compound	symmetry	method	computed band gap [eV]	measured
HgIBr	Cmc2$_1$, No. 36	HSE06	2.96	HgIBr (alloy, Cmc21): band gap = 2.7 eV (approximate absorption edge from UV-vis diffuse reflectance)
Y2CBr2	P-3m1	HSE06+D3	1.51	-